Simulation summary

## orthorhombic Al2GaGeIrSc3Sn in No. 46
DFT-HSE06 results
volume: 18.4 Å³/atom

## cubic potassium hexabromoosmate (K2OsBr6) in No. 225, +2% uniaxial strain along [111]
MACE-MPA-0 (machine-learned potential) results
volume: 34.1 Å³/atom
lab value: unstrained K2OsBr6 (Fm-3m): volume = 30.35 Å³/atom (diffraction)

## trigonal Al3As3InSb in No. 156, -2% biaxial strain in the (0001) plane
DFT-HSE06 results
volume: 25.0 Å³/atom

## tetragonal BaFe2Se4 in No. 87
DFT-PBEsol results
remark: not the ground state
volume: 22.3 Å³/atom

## cubic Cl6CsNaRbY in No. 216
MACE-MPA-0 (machine-learned potential) results
volume: 31.9 Å³/atom

## triclinic C16H22O8 in No. 2
HSE06+D3(BJ) results
remark: doubtful: the cell isn't fully relaxed
volume: 9.3 Å³/atom
lab value: volume = 9.77 Å³/atom (293 K, diffraction)

## B27-titanium monoboride, +1.5% uniaxial strain along [100]
BEEF-vdW results
volume: 10.7 Å³/atom
lab value: unstrained TiB (Pnma): volume = 10.67 Å³/atom (diffraction)

## trigonal BaSn2Te3 in No. 164
DFT-PBEsol results
volume: 34.7 Å³/atom

## orthorhombic AuSr4Zn3 in No. 25, -2% biaxial strain in the (001) plane
DFT-PBEsol results
volume: 29.2 Å³/atom

## hexagonal vanadium monoselenide (VSe) in No. 194, +1% biaxial strain in the (0001) plane
PET-OMat-S (machine-learned potential) results
remark: not the ground state
volume: 18.2 Å³/atom
lab value: unstrained VSe (P63/mmc): volume = 16.59 Å³/atom (diffraction)

## orthorhombic Ba2F12HfZr in No. 21, +1% biaxial strain in the (100) plane
DFT-HSE06 results
volume: 15.2 Å³/atom

## tetragonal AgCo2Cu in No. 99
PET-OMat-S (machine-learned potential) results
volume: 12.9 Å³/atom

## tetragonal Au3Ta2 in No. 139, -1% uniaxial strain along [100]
DFT-PBEsol results
volume: 16.9 Å³/atom

## triclinic O5SbSrV in No. 2, -3% biaxial strain in the (100) plane
DFT-PBEsol results
volume: 14.7 Å³/atom

## Ba4SnGeBi4 in Cm, +1.2% biaxial strain in the (010) plane
DFT-r2SCAN results
volume: 39.4 Å³/atom

## monoclinic ClMgSbTe2 in No. 12
PET-OMAD-S (machine-learned potential) results
volume: 30.0 Å³/atom

## ferrocene (C10H10Fe) in No. 14
rVV10 results
volume: 8.8 Å³/atom

## orthorhombic molybdenum diphosphide (MoP2) in No. 36
DFT-r2SCAN results
volume: 14.8 Å³/atom

## rhombohedral Al3PtTi2 in No. 166
DFT-r2SCAN results
volume: 15.6 Å³/atom

## orthorhombic B2MoPt in No. 62
DFT-PBEsol results
volume: 10.7 Å³/atom

## Lu2TiNbO7 in Cm
MACE-MPA-0 (machine-learned potential) results
volume: 15.1 Å³/atom

## tetragonal manganese mononitride (MnN) in No. 139
BEEF-vdW results
volume: 9.1 Å³/atom

## hcp Pt in P63/mmc
DFT-r2SCAN results
volume: 15.5 Å³/atom
lab value: Pt (Fm-3m): volume = 15.08 Å³/atom (diffraction)

## trigonal S3SeTe4Ti4 in No. 156
r²SCAN+rVV10 results
volume: 23.7 Å³/atom